Computed values

Crystal & Symmetry & Case & Functional & Remark & Average volume per atom [Å³ per atom] & measured \\
\hline
gallium nitride & P-6m2 & - & AM05 & - & 10 & GaN (P63mc): volume = 11.52 Å³/atom (diffraction) \\
In5AlAs6 & Cm & +3% uniaxial strain along [100] & DFT-r2SCAN & - & 28 & - \\
GeNiPdSi & Pm & - & SevenNet-0 (machine-learned potential) & doubtful: it relaxed to a cell whose proportions differ from the given one's by over 8% & 14 & - \\
W2HfSnTe8 & C2/m & - & PET-MAD-S 1.6 (machine-learned potential) & - & 30 & - \\